{"formula": "ScRhPt₂", "sg": "No. 123", "case": "+2% [100] uniaxial strain", "xc": "hybrid DFT (HSE06)", "theoretical band gap [eV]": 0.00}
{"formula": "CaRhNi", "sg": "No. 74", "xc": "DFT (PBEsol)", "resistivity at 300 K [μΩ cm]": 19.4}
{"formula": "CdZnAl₂In₂O₈", "sg": "No. 8", "xc": "Hartree-Fock", "remark": "doubtful: this method may have relaxed the cell to another structure than the given one", "shear modulus (Hill average) [GPa]": 62.30, "Young's modulus (Hill average) [GPa]": 164.6, "highest zone-centre vibration of the computed cell [cm⁻¹]": 824.1, "energy of mixing from CdZnIn4O8 and CdZnAl4O8 in the R3m structure [meV/atom]": 68.90}
{"formula": "CoPdNi₄", "sg": "No. 156", "case": "-1.2% [112̄0] uniaxial strain", "xc": "HISS", "remark": "doubtful: the cell isn't fully relaxed", "theoretical band gap [eV]": 0.00}
{"formula": "La₃YSe₆", "sg": "No. 156", "xc": "hybrid DFT (HSE06)", "theoretical band gap [eV]": 2.40}
{"formula": "zinc-blende ZnS", "sg": "No. 216", "xc": "DFT (r2SCAN)", "mean lattice thermal conductivity at 300 K [W/(m K)]": 34.81, "mean lattice thermal conductivity at 300 K with a single isotope of each element [W/(m K)]": 39.62, "measured": "thermal conductivity = 27 W/(m K) (300 K)"}
{"formula": "Rh2Ni3", "sg": "Immm", "xc": "DFT (PBEsol)", "volume [Å³/atom]": 11.7}
{"formula": "Ti₃CoIr₂Al₆", "sg": "No. 65", "case": "under an applied pressure of 10 GPa", "xc": "DFT (r2SCAN)", "theoretical band gap [eV]": 0.00}
{"formula": "YVN₂", "sg": "No. 166", "xc": "BLYP", "volume [Å³/atom]": 11.7}
{"formula": "AlScGe2O7", "sg": "C2", "xc": "DFT (r2SCAN)", "electron effective mass [m_e]": 0.44}
{"formula": "In₂Al₃PAs₄", "sg": "No. 119", "xc": "DFT (PBEsol)", "formation energy [eV/atom]": -0.35}
{"formula": "Ga₂AlNAs₂", "sg": "No. 119", "xc": "DFT (r2SCAN)", "lowest optical phonon at the zone centre (negative if imaginary) [cm⁻¹]": 73.16}
{"formula": "AuGaO₂", "sg": "No. 194", "xc": "hybrid DFT (HSE06)", "remark": "without LO-TO splitting", "highest zone-center phonon [cm-1]": 722}
{"formula": "NaZn₂GaO₄", "sg": "No. 121", "case": "biaxial ε_∥ = -1%, (110) plane", "xc": "DFT (r2SCAN)", "energy relative to the unstrained cell [meV/atom]": 1.127, "mean in-plane stress, positive in tension [GPa]": -1.457}
{"formula": "NbVPd₂", "sg": "No. 123", "xc": "AM05", "remark": "doubtful", "mean Fermi velocity [10⁵ m/s]": 4.025}
{"formula": "Zr₂Pd₂AlSb", "sg": "No. 122", "xc": "PET-OMat-S (machine-learned potential)", "shear modulus (Hill average) [GPa]": 55.74, "Young's modulus (Hill average) [GPa]": 144.3, "elastic constant C11 [GPa]": 183.7, "elastic constant C12 [GPa]": 85.81, "elastic constant C13 [GPa]": 83.26, "elastic constant C33 [GPa]": 179.6}
{"formula": "Ba₂YLuO₅", "sg": "No. 1", "xc": "B3LYP+SOC", "energy of mixing from Ba2Lu2O5 and Ba2Y2O5 in the Ima2 structure [meV/atom]": -0.027}
{"formula": "Y₃InS₆", "sg": "No. 146", "xc": "DFT (LDA)", "electron effective mass [m_e]": 0.81}
{"formula": "Hf₂VN₃", "sg": "No. 71", "xc": "hybrid DFT (HSE06)", "magnetic moment [μB/atom]": 0.36}
{"formula": "fluorite-type SrCl2", "sg": "Fm-3m", "case": "+2.4% biaxial strain in the (111) plane, other dimensions held", "xc": "hybrid DFT (HSE06)", "theoretical band gap [eV]": 6.29, "measured": "unstrained SrCl2 (Fm-3m): band gap = 7.5 eV"}
{"formula": "Mg₂SiO₄", "sg": "No. 164", "case": "+3.6% uniaxial deformation along [112̄0], cell otherwise fixed", "xc": "DFT (PBEsol)", "energy relative to the unstrained cell [meV/atom]": 6.676, "uniaxial stress, positive in tension [GPa]": 5.347}
{"formula": "LiCa₂NSe", "sg": "No. 123", "xc": "DFT (r2SCAN)", "volume [Å³/atom]": 18.5}
{"formula": "monoclinic AlNbO₄", "xc": "DFT (r2SCAN)", "shortest distance from O to its first shell of neighbours [Å]": 1.793, "longest distance from O to its first shell of neighbours [Å]": 2.190}
{"formula": "wurtzite InP", "case": "+1.5% uniaxial deformation along [11̄00], cell otherwise fixed", "xc": "DFT (PBEsol)", "energy relative to the unstrained cell [meV/atom]": 1.936, "uniaxial stress, positive in tension [GPa]": 1.654}
{"formula": "CsIO₃", "sg": "No. 31", "xc": "hybrid DFT (HSE06)", "onset of strong absorption (10 per μm) [eV]": 4.380, "reflectance at 589 nm [%]": 11.50, "refractive index at 589 nm": 2.026, "extinction coefficient at 589 nm": 0.000, "refractive index at 193 nm": 1.958, "extinction coefficient at 193 nm": 0.813}
{"formula": "zinc-blende CdSe", "xc": "GW (G₀W₀@PBEsol)", "theoretical smallest direct gap [eV]": 1.208, "measured": "band gap = 1.71 eV (zincblende)"}
{"formula": "Ti₂IrNi₃", "sg": "No. 166", "xc": "DFT (PBEsol)", "bulk modulus [GPa]": 224}
{"formula": "Mg2CdZn3Se6", "sg": "P3m1", "xc": "BLYP", "volume [Å³/atom]": 27.2}
{"formula": "PdIn", "sg": "No. 194", "xc": "DFT (r2SCAN)", "density [g/cm³]": 9.075, "mean distance to the nearest neighbour [Å]": 2.742, "lattice constant a [Å]": 4.075, "lattice constant c [Å]": 5.630, "mean distance from the Pd site to its 8 nearest neighbours [Å]": 2.760}
{"formula": "Zn₄PbGeO₈", "sg": "No. 216", "xc": "WC", "theoretical smallest direct gap [eV]": 0.311}
{"formula": "Fe₃Zn", "sg": "No. 221", "xc": "DFT (PBEsol)", "bulk modulus [GPa]": 141}
{"formula": "BePbSn₂Te₄", "sg": "No. 10", "xc": "DFT (r2SCAN)", "density [g/cm³]": 6.664, "mean distance to the nearest neighbour [Å]": 2.916, "lattice constant a [Å]": 7.459, "lattice constant b [Å]": 4.439, "lattice constant c [Å]": 7.654, "β of the conventional cell [°]": 108.6}